compound  symmetry  case  method  remark  result  observed
monoclinic Li<sub>5</sub>NbO<sub>5</sub>  C2/m  substitutional zinc impurity at the lithium site (Zn<sub>Li</sub>) (site 2 of 3), on 1 of 15 sublattice sites  GGA-PBEsol  -  unit cell dimension a 9.790 angstrom; b-axis length 3.994 angstrom; lattice constant c 5.838 angstrom; average bond length at the dopant site (5 nearest neighbors) 2.095 angstrom; relative variation of the volume per atom 1.717 %  -
orthorhombic Al<sub>3</sub>As<sub>2</sub>Sb  Imm2  -  GGA-PBE  doubtful  mean clamped-ion dielectric constant 10.52; long-wavelength refractive index n<sub>∞</sub> averaged over polarisation directions 3.243  -
VN  -  (11-20)-oriented film, ca. 8 Å thick, outermost vanadium exchanged for titanium  RPBE  -  work function 3.51 eV  -
tetragonal ScGe<sub>2</sub>NbO<sub>8</sub>  I-4m2  -  MACE-MPA-0+D3(BJ) (machine-learned potential)  -  stiffness matrix element C44 64.72 GPa; ω<sub>max</sub>(Γ) of the simulation cell 880.4 cm⁻¹; isotropic Poisson ratio (VRH) 0.340; speed of sound (longitudinal, polycrystalline) 7.745 km/s; polycrystalline transverse sound velocity 3.817 km/s; Debye temperature Θ<sub>D</sub> from the average sound velocity 565.4 K  -
orthorhombic Ti<sub>2</sub>CoNiSi<sub>8</sub>  Cmmm  substitutional zirconium impurity at the titanium site (Zr<sub>Ti</sub>), on 1 of 4 sublattice sites  DFT-LDA  -  density of states within about 0.4 eV of the Fermi energy 0.385 states/eV per atom  -
MgMnN2  I-42d  (110) surface, 9.6 Å film  RPBE  doubtful  density of states within about 0.2 eV of the Fermi energy 0.652 states/eV per atom  -
tetragonal RhCu<sub>2</sub>  I4/mmm  -  GGA-PBE  -  average volume per atom 12.8 Å3/atom  -
monoclinic ordered TiGe<sub>0.5</sub>Si<sub>1.5</sub>  C2  -  GGA-PBE  -  average volume per atom 14.7 Å3/atom  -
rhombohedral ScAlCl<sub>6</sub>  R-3  substitutional germanium impurity at the aluminum site (Ge<sub>Al</sub>), on 1 of 4 sublattice sites  PET-OMat-S (machine-learned potential)  -  energy of substitution 3.17 eV  -
HfTaS2Te2  P2/m  sheet, 2 layers  DFT-LDA  -  work function 4.90 eV  -
monoclinic WMo<sub>2</sub>S<sub>6</sub>  Cm  neutral sulfur vacancy defect (Vac<sub>S</sub>) (site 5 of 6), 27-site supercell, all Δμ = 0 relative to the elemental phases  GGA-PBE  doubtful: it includes the strain energy of another functional's geometry  defect formation energy 2.55 eV  -
rhombohedral SnSb<sub>2</sub>S<sub>2</sub>Te<sub>2</sub>  R3m  neutral tin vacancy defect (Vac<sub>Sn</sub>), simulation box of 28 atoms  rev-vdW-DF2  -  average outward movement of the atoms coordinating the defect site 0.124 angstrom; maximum change in position of a host atom 0.131 angstrom  -
rhombohedral NaBiS<sub>2</sub>  R-3m  (11-20)-oriented surface, 8.0 Å slab  HSE  -  calculated direct band gap 2.704 eV  NaBiS2 (alloy, Fm-3m): band gap = 1.4 eV (nanostructure, optical absorption)
rock-salt AgCl  Fm-3m  (001) surface, 21.8 Å film  PBE0@PBE  -  calculated direct band gap 4.645 eV  bulk AgCl (Fm-3m): smallest direct gap = 5.15 eV (single crystal, direct transition at zone centre)
LiAsSe2  Cc  (010) surface, 8.1 Å film  GGA-PBEsol  -  electron affinity 4.63 eV  -
hexagonal ordered Hf<sub>0.5</sub>Ti<sub>0.5</sub>Sb<sub>0.5</sub>P<sub>0.5</sub>  P6<sub>3</sub>mc  -  GGA-PBE  -  unit cell dimension a 3.726 angstrom; lattice constant c 12.93 angstrom  -
Cd6SSe5  R3  Sb substituting for Cd (site 1 of 4), 1 in 12  GGA-PBEsol  -  energy of substitution 2.18 eV  -
BaSrCa2Nb4O12  I4mm  -  SevenNet-l3i5 (machine-learned potential)  -  enthalpy of formation -2.71 eV per atom  -
monoclinic NiFe  C2/m  (100)-oriented surface, 8.2 Å slab  PET-OMat-S (machine-learned potential)  -  surface energy 2.05 J/m^2  -
B2PN  P-4m2  -  GFN1-xTB (tight binding)  -  average volume per atom 8.9 Å3/atom  -
Heusler LiPd<sub>2</sub>Ga  -  -  GGA-PBEsol  -  unit cell dimension a 5.968 angstrom; density 9.045 g/cm^3; nearest-neighbor distance averaged over all atoms 2.584 angstrom; shortest interatomic contact 2.584 angstrom  -
cubic K<sub>3</sub>BiO<sub>3</sub>  P2<sub>1</sub>3  substitutional lead impurity at the bismuth site (Pb<sub>Bi</sub>), on 1 of 4 sublattice sites  GGA-PBEsol  -  total spin magnetic moment of the cell 1 μB; highest spin magnetic moment among all atomic sites 0.186 μB  -
MgO  -  (110)-oriented film, ca. 12 Å thick, outermost magnesium exchanged for zinc  HSE06@PBE  -  calculated energy gap 2.94 eV  -
trigonal CrCdSTe  P3m1  (11-20)-oriented surface, 3.8 Å slab  GGA-PBEsol  -  magnetization M 1.00 μ_B/atom  -